Simulation summary

Task: estimate the r2SCANh result for Mg$_2$GeSiN$_4$ (space group Pmn2$_1$) (remark: without LO-TO splitting).
Answer: ω$_{max}$(Γ) 889 cm^-1

Task: estimate the HSEsol result for InAsS$_3$ (space group Cmc2$_1$) (remark: without LO-TO splitting).
Answer: ω$_{max}$(Γ) 356 cm^-1

Task: estimate the DFT (r2SCAN) result for TbLi$_3$Te$_3$ (space group R-3) (remark: without LO-TO splitting).
Answer: ω$_{max}$(Γ) 338 cm^-1

Task: estimate the r2SCAN+rVV10 result for stannite silver zinc tin sulfide (remark: without LO-TO splitting).
Answer: ω$_{max}$(Γ) 344 cm^-1

Task: estimate the r2SCANh result for tetragonal GaNaTe2 (space group I4/mcm, No. 140) (remark: without LO-TO splitting).
Answer: ω$_{max}$(Γ) 235 cm^-1

Task: estimate the DFT (r2SCAN) result for GaLuO$_3$ (space group P6$_3$cm) (remark: without LO-TO splitting).
Answer: ω$_{max}$(Γ) 715 cm^-1

Q: What does r2SCAN+rVV10 give for SrZnF4 (space group Cmc21) (remark: without LO-TO splitting)?
A: The ω$_{max}$(Γ) is 490 cm^-1.

Task: estimate the DFT (r2SCAN) result for Cu$_2$B$_2$Se$_3$S (space group C2) (remark: without LO-TO splitting).
Answer: ω$_{max}$(Γ) 615 cm^-1

Task: estimate the r2SCANh result for Ti$_2$SrO$_5$ (space group Pnma) (remark: without LO-TO splitting).
Answer: ω$_{max}$(Γ) 933 cm^-1

Q: What does hybrid DFT (HSE06) give for GaCu$_2$BS$_4$ (space group I-4) (remark: without LO-TO splitting)?
A: The ω$_{max}$(Γ) is 637 cm^-1.

Task: estimate the r2SCANh result for HgP (space group R-3m) (remark: without LO-TO splitting).
Answer: ω$_{max}$(Γ) 537 cm^-1

Task: estimate the r2SCANh result for rubidium tetraperoxoniobate (space group I-42m) (remark: without LO-TO splitting).
Answer: ω$_{max}$(Γ) 941 cm^-1
Experiment gives it a highest zone-centre phonon of 838 cm⁻¹ (powder, Raman).

Task: estimate the r2SCANh result for Zn2SnSiAs4 (space group I-4) (remark: without LO-TO splitting).
Answer: ω$_{max}$(Γ) 385 cm^-1

Q: What does hybrid DFT (HSE06) give for HfSi$_2$O$_6$ (space group C2/c) (remark: without LO-TO splitting)?
A: The ω$_{max}$(Γ) is 1119 cm^-1.

Task: estimate the r2SCANh result for monoclinic lithium stannate (remark: without LO-TO splitting).
Answer: ω$_{max}$(Γ) 658 cm^-1

Q: What does r2SCANh give for Ti$_2$Sc$_2$O$_7$ (space group P-1) (remark: without LO-TO splitting)?
A: The ω$_{max}$(Γ) is 800 cm^-1.

Task: estimate the HSEsol result for CuPt-type GaInAs$_2$ (remark: without LO-TO splitting).
Answer: ω$_{max}$(Γ) 258 cm^-1

Q: What does DFT (r2SCAN) give for HgNa$_2$GeO$_4$ (space group I-4) (remark: without LO-TO splitting)?
A: The ω$_{max}$(Γ) is 731 cm^-1.

Q: What does hybrid DFT (HSE06) give for Sr2Ga2O5 (space group Pbca) (remark: without LO-TO splitting)?
A: The ω$_{max}$(Γ) is 764 cm^-1.

Task: estimate the HSEsol result for SnCd$_2$GeP$_4$ (space group I-4) (remark: without LO-TO splitting).
Answer: ω$_{max}$(Γ) 385 cm^-1

Task: estimate the r2SCAN+U result for V$_4$FeLi$_3$O$_{12}$ (space group C2) (remark: without LO-TO splitting).
Answer: ω$_{max}$(Γ) 905 cm^-1

Q: What does DFT (r2SCAN) give for Nb$_8$Cu$_2$O$_{21}$ (space group C2/m) (remark: without LO-TO splitting)?
A: The ω$_{max}$(Γ) is 906 cm^-1.

Q: What does DFT (r2SCAN) give for Al$_2$Ca$_3$Si$_3$O$_{12}$ garnet (remark: without LO-TO splitting)?
A: The ω$_{max}$(Γ) is 1008 cm^-1.

Task: estimate the DFT (r2SCAN) result for Hg$_3$GeO$_4$ (space group P1) (remark: without LO-TO splitting).
Answer: ω$_{max}$(Γ) 781 cm^-1

Q: What does HSEsol give for Cd$_3$MgS$_4$ (space group P-43m) (remark: without LO-TO splitting)?
A: The ω$_{max}$(Γ) is 335 cm^-1.

Task: estimate the hybrid DFT (HSE06) result for NbCaO$_4$ (space group P-1) (remark: without LO-TO splitting).
Answer: ω$_{max}$(Γ) 1048 cm^-1

Task: estimate the PBE0 result for Sr$_2$Na$_3$SbO$_6$ (space group C2/m) (remark: without LO-TO splitting).
Answer: ω$_{max}$(Γ) 585 cm^-1

Task: estimate the r2SCAN0 result for Ba3Y2O6 (space group I4/mmm) (remark: without LO-TO splitting).
Answer: ω$_{max}$(Γ) 588 cm^-1

Q: What does r2SCANh give for CdBeSi$_2$P$_4$ (space group I-4) (remark: without LO-TO splitting)?
A: The ω$_{max}$(Γ) is 526 cm^-1.

Task: estimate the DFT (r2SCAN) result for lutetium oxysulfide (space group P-3m1) (remark: without LO-TO splitting).
Answer: ω$_{max}$(Γ) 486 cm^-1

Task: estimate the r2SCAN0 result for GaZnBaF$_7$ (space group P2$_1$/c) (remark: without LO-TO splitting).
Answer: ω$_{max}$(Γ) 578 cm^-1

Task: estimate the r2SCANh result for BaSc$_2$S$_4$O$_{12}$ (space group P-1) (remark: without LO-TO splitting).
Answer: ω$_{max}$(Γ) 1082 cm^-1